Simulation summary

| Compound | Space group | Case | experimental value | Method | Remark | Result |
|---|---|---|---|---|---|---|
| Cd(VO)2(PO4)2 | Fdd2 | - | - | DFT-HSE06 | without scattering by spins | κ_L along a at 300 K (HSE06, BTE) 1.24 W/mK; BTE-calculated LTC along the b axis at 300 K using HSE06 1.33 W/mK; lattice part of the thermal conductivity parallel to c at 300 K (Boltzmann transport theory, HSE06 hybrid DFT) 1.54 W/mK; HSE06-BTE average κ_lat at 300 K with no isotope scattering 1.38 W/mK; lattice thermal conductivity along the most conductive direction at 300 K from the Boltzmann transport equation with HSE06 1.54 W/mK |
| Sc3Te2Se2 | C2/m | - | - | the Boltzmann equation for a metal (r²SCAN, scaled by Ziman's formula, with PBEsol's spin-orbit correction) | - | Ziman resistivity ρ_e-ph at T = 77 K (r²SCAN plus SOC correction, if any) 5.93 μΩ-cm |
| pilsenite (Bi4Te3) | R-3m | - | volume 34.22 Å³/atom (diffraction) | r²SCAN+rVV10, at 300 K with vibrations | - | vibrationally corrected r²SCAN volume at 300 K 35.07 Å³/atom |
| LiNb2O5 | Cc | - | - | DFT-r2SCAN | - | E_f -2.72 eV per atom |
| HgSnAs2 | I-42d | - | - | Boltzmann equation in r²SCAN+rVV10 | - | proportion of κ_L due to wave-like phonon tunnelling at 300 K (Boltzmann equation, r2SCAN) 8.92 %; mean relative spectral width of the phonon modes at 300 K from Boltzmann transport theory at the r²SCAN level 2.55 % |
| tetragonal zircon BiVO4 | I41/amd | - | - | DD-r²SCANH with spin-orbit coupling | - | calculated electronic band gap 3.96 eV |
| BeAl2SiN4 | Pc | - | - | a fit to the RPA's screening (on r²SCAN's bands) | - | range-separation parameter μ 1.44 Å⁻¹ |
| CsCa(CO3)F | P-62m | - | - | DFT-HSE06 | - | calculated electronic band gap 6.38 eV |
| NiAu2GeO4 | P2/c | - | - | r²SCAN+U | - | net spin moment 0.00 μB per atom |
| La4Bi2O | I4/mmm | - | - | r²SCAN+rVV10 | - | width of the hyperbolic energy window 0.00 eV; chroma in the L*a*b* color space 3; lightness L* 66; redness (a*) 1; color coordinate b* 3; lowest principal plasma energy 2.05 eV |
| GaTi4N3 (20-21) | P63/mmc | - | - | DFT-r2SCAN | - | specific surface energy 2.28 J m⁻² |
| Hg3BeTe4 (310) | P-43m | - | - | r²SCAN+rVV10 | perhaps lowered by a distortion | specific surface energy 0.33 J m⁻² |
| PbGa2O4 | Ama2 | - | - | DFT-r2SCAN | - | density ρ 6.43 g/cc; formation energy ΔE_cp relative to the most competing phases 1 meV atom⁻¹; cohesive energy 4.68 eV per atom |
| Sc2Rh5ZnB2 | P4/mbm | - | - | Meep, on r²SCAN+rVV10 | - | WGP ER (λ = 248 nm) 31.7 dB; optical transmission through the wire-grid polarizer (WGP) at 248 nm 46 % |
| L12 ScIn3 | - | - | - | r²SCAN+rVV10 | - | net spin moment 0.00 μB per atom |
| Mg8Ru | C2/m | - | - | DFT-r2SCAN | - | density ρ 2.74 g/cc; formation energy ΔE_cp relative to the most competing phases 79 meV atom⁻¹; cohesive energy 2.18 eV per atom; DOS at the Fermi level 0.49 per eV per atom |
| strontium fluorapatite (Sr5(PO4)3F) | P63/m | - | - | G0W0@r²SCAN (with r²SCAN's spin-orbit coupling added) | - | calculated spin-orbit-corrected G0W0 minimum direct gap 8.56 eV; calculated difference between the direct and fundamental band gaps (G0W0+SOC) 0.02 eV |
| hexagonal Li2O2 | P63/mmc | (10-10) surface | - | DFT-r2SCAN | - | specific surface energy 0.71 J m⁻² |
| HgSbAs | R3m | - | - | rev-vdW-DF2 | - | calculated electronic band gap 0.00 eV |
| orthorhombic perovskite lanthanum gallate | - | temperature: 300 | - | DFT-HSE06 | - | lattice thermal conductivity along the most conductive direction at 300 K from the Boltzmann transport equation with HSE06 5.65 W/mK; HSE06-BTE average κ_lat at 300 K with no isotope scattering 5.03 W/mK; four-phonon scattering fraction for heat-carrying phonons at 300 K (BTE, HSE06) 5.7 %; phonon MFP at 50% of cumulative κ_L at 300 K from the HSE06 Boltzmann transport equation 35.9 nm; κ_L along a at 300 K (HSE06, BTE) 4.91 W/mK; BTE-calculated LTC along the b axis at 300 K using HSE06 4.47 W/mK |
| Lu2UO6 | P321 | - | - | DFT-HSE06 | - | calculated electronic band gap 3.81 eV |
| Mg3ZnTe4 | P-43m | - | - | DFT-r2SCAN | - | net spin moment 0.00 μB per atom |
| Ca4Mg3H14 | P-62m | - | - | an independent-particle absorption spectrum (r²SCAN, shifted to HSE06's gap) | - | calculated energy of the absorption threshold above the fundamental gap 0.27 eV; birefringence at 589 nm 0.064; refractive index at 589 nm 2.01 |
| FeVMoO7 | P-1 | - | - | Boltzmann equation in r²SCAN+U | - | coherence fraction κ_C/κ_L at 300 K (r2SCAN+U, BTE) 35.80 %; mean relative phonon linewidth at 300 K (BTE, r2SCAN+U) 5.53 % |